Computed values

With PBE, we obtain for cubic perovskite KMnF3 [Pm-3m] a largest local spin magnetic moment μ_spin of 4.306 μB. Experimentally, KMnF3 (Pm-3m) has an ordered moment of 5.1 μB (perovskite, for Mn, neutron diffraction).
With PBE+U, we obtain for Fe3SeO6 [P-1, no. 2] a largest local spin magnetic moment μ_spin of 3.740 μB.
With PBEsol, we obtain for Co3ZnF8 [P2/m] (-1.5% uniaxial strain along [010]) a largest local spin magnetic moment μ_spin of 2.629 μB.
With revPBE, we obtain for MgMnTe2 [P-4m2, no. 115] (remark: not the ground state) a largest local spin magnetic moment μ_spin of 4.724 μB.
Calculations on CaCo4O8 [R-3m, no. 166] (+2% [0001] uniaxial strain, lateral dimensions fixed) with PBEsol yield a largest local spin magnetic moment μ_spin of 0.418 μB, an E_strain of 1.525 meV atom⁻¹ and a uniaxial stress (tension positive) of 2.190 GPa.
Calculations on CrNiAs [P-62m, no. 189] with PBEsol yield a largest local spin magnetic moment μ_spin of 2.731 μB. In the lab, it shows an ordered moment of 1.25 μB (powder, for Cr, neutron diffraction).
With r²SCAN, we obtain for Mn5FeSn2 [Amm2, no. 38] (at p = 15 GPa) a largest local spin magnetic moment μ_spin of 2.014 μB.
Calculations on Mg3RhFeO6 [C2/c, no. 15] with PBE+U yield a largest local spin magnetic moment μ_spin of 4.140 μB.
With PBE, we obtain for Cu2Ta2O7 [C2, no. 5] a largest local spin magnetic moment μ_spin of 0.576 μB.
With HSE06, we obtain for a 2D sheet of VS2 (biaxially strained in plane by -2.4%) (remark: doubtful) a largest local spin magnetic moment μ_spin of 0.916 μB.
With PBEsol, we obtain for Hf2TiVO8 [P2, no. 3] (under uniaxial strain of -2.4% in the [010] direction) a largest local spin magnetic moment μ_spin of 0.932 μB, an E_strain of 3.192 meV atom⁻¹ and a uniaxial stress (tension positive) of -3.296 GPa.
With PBE+U, we obtain for Gd2LaNi4P4 [Immm] a largest local spin magnetic moment μ_spin of 6.900 μB.
Calculations on RuCo5O8 [Cm, no. 8] with PBE+U yield a largest local spin magnetic moment μ_spin of 2.680 μB.
Calculations on Pb2TiTaO6 [P4/mmm] with PBE (remark: doubtful) yield a largest local spin magnetic moment μ_spin of 0.355 μB.
With PBE+D3(BJ), we obtain for PrBiTe2Cl2 [P4mm, no. 99] (+1% [110] uniaxial strain, lateral dimensions fixed) a largest local spin magnetic moment μ_spin of 1.941 μB.
Calculations on cubic LaCoO3 [Pm-3m, no. 221] with PBEsol (remark: doubtful) yield a largest local spin magnetic moment μ_spin of 1.387 μB.
Calculations on BaLaFe2O5 [Pmma, no. 51] with PBE+U yield a largest local spin magnetic moment μ_spin of 4.190 μB.
Calculations on Li3Mn3O4F4 [C2/m, no. 12] with r²SCAN yield a largest local spin magnetic moment μ_spin of 3.830 μB.
With PBE, we obtain for Y2Co5Si4 [Cmce] a largest local spin magnetic moment μ_spin of 0.000 μB.
Calculations on Sr4Ni9O17 [C2] with PBE+U yield a largest local spin magnetic moment μ_spin of 2.020 μB.
Calculations on MnSnSb [Fddd, no. 70] with PBE yield a largest local spin magnetic moment μ_spin of 2.860 μB.
With LDA, we obtain for MnCoF2Cl2 [Cmmm, no. 65] a largest local spin magnetic moment μ_spin of 4.034 μB.
With PBEsol, we obtain for crednerite CuMnO2 (+1.5% [010] uniaxial strain, lateral dimensions fixed) a largest local spin magnetic moment μ_spin of 3.231 μB and an E_strain of 1.404 meV atom⁻¹. Measurements on CuMnO2 (C2/m) find an ordered moment of 3.03 μB (for Mn, roughly, at 4 K, by neutron diffraction, on a powder).
With r²SCAN, we obtain for K2Mn3Si5O14 [P-1] a largest local spin magnetic moment μ_spin of 4.490 μB.
Calculations on Li2NiFeF7 [Imma, no. 74] with PBE+U yield a largest local spin magnetic moment μ_spin of 4.420 μB.
Calculations on TaCrP [Pnma, no. 62] with PBE yield a largest local spin magnetic moment μ_spin of 1.330 μB.
With HSE06, we obtain for Mn2AsBr [P3m1, no. 156] (using the Mn2PBr cell parameters) (remark: doubtful: differences from other cells or methods may come from unequal k-meshes, smearings or other settings) a largest local spin magnetic moment μ_spin of 4.095 μB.
With LDA, we obtain for MnBi2Te4 [R-3m, no. 166] (under uniaxial strain of -4.5% in the [11-20] direction) a largest local spin magnetic moment μ_spin of 4.144 μB, an E_strain of 11.63 meV atom⁻¹ and a uniaxial stress (tension positive) of -2.813 GPa. In the lab, unstrained MnBi2Te4 (R-3m) shows an ordered moment of 4.04 μB (for Mn, 10 K, neutron powder diffraction).
With SCAN, we obtain for HfVO4 [Pc, no. 7] a largest local spin magnetic moment μ_spin of 1.009 μB.
Calculations on TiMo2ReS8 [P3m1] (+3% biaxial strain in the (0001) plane, other dimensions held) with PBE+D3(BJ) yield a largest local spin magnetic moment μ_spin of 0.078 μB, an E_strain of 21.06 meV atom⁻¹ and an average in-plane stress (tensile positive) of 6.246 GPa.
Calculations on K4CrPtF12 [R-3m] (+0.5% biaxial strain in the (0001) plane) with PBE yield a largest local spin magnetic moment μ_spin of 1.605 μB, an E_strain of 0.053 meV atom⁻¹ and an average in-plane stress (tensile positive) of 0.131 GPa.
Calculations on HfNbZrTiO8 [I-4, no. 82] (+1.2% (001) biaxial strain) with PBE yield a largest local spin magnetic moment μ_spin of 0.411 μB and an average in-plane stress (tensile positive) of 5.203 GPa.